Simulation summary

[GGA-PBEsol] Ni8CO (No. 123), spins alternating (100) planes: volume = 10.1 Å³/atom
[GFN1-xTB (tight binding)] V2C (No. 227): volume = 10.9 Å³/atom; vs experiment: V2C (Pbcn): volume 10.99 Å³/atom (diffraction)